Computed values

Crystal	Space group	Case	Theory	Remark	K$_0$ [GPa]	experiment
Mg$_2$CdZnO$_4$	P3m1	-	LDA	-	126	-
In2AlN2As	Imm2	-	MACE-MPA-0 (machine-learned potential)	-	100	-
LaYAl2O6	P4/mmm	-	PBE	-	197	-
Ti$_4$AlGeC$_2$	P$\bar{6}$m2	-	PET-OMat-S (machine-learned potential)	-	143	-
MgCd$_2$Co$_3$O$_6$	P3m1	-	MACE-MPA-0 (machine-learned potential)	-	118	-
Ir$_2$NiCu	P$\bar{6}$m2	-	SevenNet-0 (machine-learned potential)	-	231	-
CsCl-type rhodium aluminide	-	-	MS2	-	216	-
HgCd2SeTe2	P3m1	-	SevenNet-l3i5 (machine-learned potential)	-	36	-
NaCl-type yttrium arsenide	-	-	revTPSS	-	79	-
SnSi$_4$CGe$_4$	R3m	-	PET-OMAD-S (machine-learned potential)	-	78	-
Heusler TaRu$_2$Al	Fm$\bar{3}$m	-	optB88-vdW	-	243	-
PtTl$_4$	Im$\bar{3}$m	pressurized to 2 GPa	MACE-MPA-0 (machine-learned potential)	-	44	-
β-cobalt	-	-	PBEsol	-	242	bulk modulus 182 GPa (300 K)
wurtzite ZnTe	P63mc	-	LDA	-	55	ZnTe (F-43m): bulk modulus 51 GPa
ScMnCo	Amm2	-	MACE-MPA-0 (machine-learned potential)	-	135	-
GaAl4P5	Imm2	-	MACE-MPA-0 (machine-learned potential)	-	92	-
Mn$_3$Ru$_3$In$_2$C$_2$	P$\bar{4}$m2	-	MACE-MPA-0 (machine-learned potential)	-	159	-
CdCl2-type cobalt chloride	R$\bar{3}$m	-	LDA	-	38	bulk modulus 22.9 GPa
Fe$_3$ScC	Pm$\bar{3}$m	keeping the Fe$_3$AlC lattice	MACE-MPA-0 (machine-learned potential)	-	230	-
AlBNAs	P$\bar{6}$m2	-	PBE+D3(BJ)	-	79	-
gallium arsenide	P6$_3$/mmc	pressurized to 1.5 GPa	r2SCAN+rVV10	doubtful: it relaxed to a cell whose proportions differ from the given one's by over 8%	48	GaAs (zincblende, F-43m) at ambient pressure: bulk modulus 75.3 GPa
beryllium chloride	P$\bar{3}$m1	-	r2SCAN+D3(BJ)	-	36	-
BeCd3Zn3Se7	R3m	-	PET-OMAD-S (machine-learned potential)	-	57	-
Ga8TeSe7	P3m1	-	PET-OMat-S+D3(BJ) (machine-learned potential)	-	30	-
Co$_2$PtNi	Pmmm	-	PET-OMat-S (machine-learned potential)	-	179	-
SnGe	P6$_3$/mmc	-	SevenNet-0 (machine-learned potential)	-	43	-
L10 PtZn	-	-	PBE	-	176	-
half-Heusler ScPdSb	F-43m	-	PBEsol	-	112	-
Ga4Al2N5As	P3m1	-	SevenNet-0 (machine-learned potential)	-	110	-
Ti$_2$TaMoSi$_4$	Pmm2	-	SevenNet-l3i5 (machine-learned potential)	-	140	-
HfSnSi$_2$O$_8$	I$\bar{4}$m2	-	SevenNet-0+D3(BJ) (machine-learned potential)	-	210	-
potassium phosphide	P6$_3$/mmc	keeping the K$_3$As lattice	PET-OMAD-S (machine-learned potential)	-	11	-